GGA-PBE gives PbTi2SnO6 [P4/mmm] an atomic volume of 12.4 A^3/atom.
PET-OMAD-S+D3(BJ) (machine-learned potential) predicts that sodium tetrahydroxoborate (NaH4BO4) [P21/c, #14] (1 GPa) has an atomic volume of 8.0 A^3/atom. In experiments on NaH4BO4 (P21/c) at ambient pressure, the volume is 8.88 Å³/atom (diffraction).
MACE-MPA-0 (machine-learned potential) gives WVC [Pmn21, #31] (+1.6% [100] uniaxial strain) an atomic volume of 11.8 A^3/atom.
optB88-vdW gives TaSnSe4 [P-3m1] (+3% biaxial strain in the (0001) plane) an atomic volume of 26.1 A^3/atom.
MACE-MPA-0 (machine-learned potential) predicts that Co3Ru3WTa [P4mm, #99] has an atomic volume of 13.4 A^3/atom.
GGA-PBEsol gives Ti2ZrHfO8 [C2/m, #12] (under biaxial strain of -1% in the (100) plane) an atomic volume of 11.3 A^3/atom.
PET-OMat-S (machine-learned potential) gives VLi2Se2 [P-4m2, #115] (P-4m2 site ordering, fraction of unlike pairs = 33%) an atomic volume of 20.3 A^3/atom.
SevenNet-0 (machine-learned potential) predicts that La2CoTi3O10 [I-4m2] has an atomic volume of 12.6 A^3/atom.
PET-OMat-S (machine-learned potential) gives β-Ag2Te [P21/c] (+0.8% biaxial strain in the (010) plane) an atomic volume of 23.7 A^3/atom. In the lab, unstrained Ag2Te (P21/c) shows a volume of 22.58 Å³/atom (295 K, diffraction).
LDA gives Sn4Cu3Au4Pd [C2/m, #12] (6 GPa) an atomic volume of 16.7 A^3/atom.
SCAN gives tin(II) oxide (SnO) [C2/m, #12] an atomic volume of 17.8 A^3/atom. Measurements on SnO (P4/nmm) find a volume of 18.13 Å³/atom (296 K, diffraction).
r²SCAN gives HfSnSi2O8 [Pm, #6] (Pm site ordering, fraction of unlike pairs = 44%) an atomic volume of 10.0 A^3/atom.
WC gives In3GaN4 [Pmm2, #25] an atomic volume of 14.3 A^3/atom.
PET-OMat-S (machine-learned potential) gives AlIn3P3As [Pm, #6] an atomic volume of 25.6 A^3/atom.
GGA-PBEsol predicts that PtCoFeMn [Pmm2, #25] has an atomic volume of 12.1 A^3/atom.
GGA-PBE gives Ni6MoSi6 [P6/mmm] an atomic volume of 11.9 A^3/atom.
PBE+rVV10L gives TaTiBa2O6 [P4/mmm, #123] an atomic volume of 13.5 A^3/atom.
r2SCAN+D4 gives Hg3CdTe4 [P-4m2, #115] an atomic volume of 35.0 A^3/atom.
LDA gives TiSi7C8 [P3m1, #156] (under biaxial strain of -1.5% in the (0001) plane) an atomic volume of 10.2 A^3/atom.
GGA-PBEsol gives NaGeNO [Pca21, #29] an atomic volume of 13.2 A^3/atom.
r2SCAN+D3(BJ) gives W2TiMoSe8 [Pmm2] (-1% biaxial strain in the (010) plane) an atomic volume of 20.5 A^3/atom.
PET-OMat-S (machine-learned potential) predicts that Hf2N [P42/mnm] (+1% biaxial strain in the (001) plane) has an atomic volume of 15.7 A^3/atom.
PET-OMAD-S (machine-learned potential) gives Al3Ga2InN6 [P3m1, #156] an atomic volume of 11.6 A^3/atom.
GGA-PBEsol gives GePbCSn [P3m1] (+1.5% biaxial strain in the (0001) plane) an atomic volume of 23.7 A^3/atom.